Calculated properties

formula & symmetry & system & theory & remark & result & observed \\
\hline
Sc2In & I4/mmm & - & GGA-PBEsol & - & formation energy -0.36 eV/atom & - \\
Ta$_{4}$Ru$_{2}$NiPdSn$_{4}$ & I$\bar{4}$ & - & HSE & - & electron effective mass 0.56 m_e & - \\
MnPd$_{3}$PtNi$_{3}$ & P$\bar{4}$m2 & - & TASK & doubtful & density of states within about 0.2 eV of the Fermi level 0.846 states/eV per atom; spin polarisation near the Fermi level -61.13 %; largest spin moment on one atom 4.012 μB & - \\
AgInTeS & I2$_{1}$2$_{1}$2$_{1}$ & +2% uniaxial strain along [100] & PBEsol+D3(BJ) & - & calculated band gap 0.22 eV & - \\
CaLa3Pt2Si2 & Cm & - & r²SCAN & - & density 7.364 g/cm³; mean distance to the nearest neighbour 2.778 Å; lattice constant a 11.44 Å; lattice constant b 8.719 Å; lattice constant c 8.912 Å; β of the conventional cell 113.6 ° & - \\
Cd4S2SeTe & Amm2 & -0.8% isotropic strain within the (100) plane & Stillinger-Weber (force field) & - & volume 27.4 Å³/atom & - \\
Cs$_{2}$NaTbCl$_{6}$ & Fm$\bar{3}$m & - & PBEsol+U+D3(BJ) & - & calculated band gap 4.54 eV & Cs2NaTbCl6 (Fm-3m): optical gap 5.08 eV (nanostructure, UV-vis absorption) \\
Ni$_{6}$Cu$_{2}$Sn$_{4}$BiSb & P1 & - & PET-OMat-S (machine-learned potential) & - & lowest optical phonon at the zone centre (negative if imaginary) 56.98 cm⁻¹ & - \\